Simulation summary

Compound & Space group & System & expt. & Theory & Remark & Result \\
\hline
WMo3N4 & #187 & -1.5% uniaxial strain parallel to [0001] & - & DFT (PBEsol) & - & V/N 9.8 Å³/atom \\
wurtzite BN & - & -1.5% uniaxial strain parallel to [11-20] & unstrained BN (hexagonal layered (h-BN), P63/mmc): highest zone-centre phonon = 1365 cm⁻¹ (powder, Raman spectroscopy) & DFT (PBEsol) & without LO-TO splitting & highest phonon wavenumber at q = 0 (without LO–TO splitting) 1126 cm-1 \\
V2SiC & P4/mmm & - & - & r2SCAN meta-GGA & - & electronic DOS in a window of about ±0.2 eV centered on the Fermi energy 0.710 states/eV per atom; average Fermi velocity 3.914 10⁵ m/s; Hill shear modulus 98.72 GPa; isotropic Young's modulus in the Voigt–Reuss–Hill (VRH) scheme 253.9 GPa; c11 343.1 GPa; c12 173.8 GPa \\
In2GaAlO6 & #187 & (0001)-plane biaxial strain: -0.75% & - & GW (G0W0 from PBE) & - & computed direct band gap 3.872 eV \\